Simulation summary

rhombohedral CaSe2Tl2(0001) surface (No. 166) by r2SCAN+rVV10 -> E_surf 0.18 J/m^2
tetragonal ordered Ga0.25Al0.75N (No. 115) by hybrid DFT (HSE06) -> calculated minimum direct band gap 4.56 eV, calculated band gap including spin-orbit coupling 4.44 eV, mass density 4.03 g/cm³, decomposition energy ΔE_d (compound minus competing phases) 24 meV/atom; vs experiment: Ga0.25Al0.75N (alloy, wurtzite, P63mc): band gap 5.25 eV (film, 300 K, deep-UV photoluminescence); Ga0.25Al0.75N (alloy, P63mc): band gap 5.2 eV (film, doped, 295 K, photoluminescence)
tetragonal Au2BaGa2 (No. 139) by r2SCAN+rVV10 -> ω_p (maximum over directions) 6.07 eV, plasma frequency anisotropy (ω_p,max − ω_p,min) 2.19 eV
triclinic SScSe (No. 2) by DFT (r2SCAN) -> highest principal lattice thermal conductivity (LTC) at 300 K from an r2SCAN phonon BTE calculation 3.24 W m-1 K-1
orthorhombic Fe7Ni5 (No. 65) by DFT-PBEsol -> average transport spin polarization P (phonon scattering only) 98 %, largest phonon-limited transport spin polarisation along any direction 98 %, magnitude of the mean phonon-limited current spin polarization 98 %, ρ_ph(300 K) along the most conductive axis 3.54 μΩ-cm
rhombohedral Al6C5(11-23) surface (No. 167) by DFT (r2SCAN) -> E_surf 0.47 J/m^2
YHf3S6 (C2/m), (001) surface by r2SCAN+rVV10 -> E_surf 0.82 J/m^2
tetragonal HfO6Ti2 (No. 136) by r2SCAN with the gap of HSE06, with independent particles -> 532 nm k value of the film 0.00, n (film, λ = 532 nm) 2.41
trigonal In2Se3Sn (No. 164) by DFT (r2SCAN) (remark: with spin-orbit coupling) -> decomposition energy ΔE_d (compound minus competing phases) 122 meV/atom
CuAu2VTe4 (P-42m) by DFT (r2SCAN) -> mass density 7.35 g/cm³, decomposition energy ΔE_d (compound minus competing phases) 34 meV/atom, cohesive energy (E_coh) 3.30 eV atom⁻¹
tetragonal Hf4N5Ta (No. 87) by DFT (r2SCAN) -> elastic shear modulus 159 GPa, elastic modulus 405 GPa
rhombohedral CoCrO3 (No. 161) by hybrid DFT (HSE06) -> calculated band gap 2.87 eV
rhombohedral Be3CuGaO5 (No. 160) by DFT (r2SCAN) -> volume 8.4 Å³ per atom
rhombohedral boron subphosphide (No. 166), temperature: 300, grain: 20 by hybrid DFT (HSE06) -> HSE06 lattice thermal conductivity κ_lat in the c direction at 300 K from the phonon Boltzmann equation 206.12 W m-1 K-1; vs experiment: thermal conductivity 38 W/(m K) (boron carbide type, polycrystal, 300 K)
cubic strontium pyrotantalate(331) surface (No. 227) by DFT (r2SCAN) (remark: may be polar) -> E_surf 1.46 J/m^2
tetragonal cerium oxyselenide (No. 139) by DFT (r2SCAN) -> max. atomic moment 0.91 μ_B, volume magnetization μ_0M 0.24 T, lowest energy among non-FM spin configurations, referenced to FM 2 meV per magnetic atom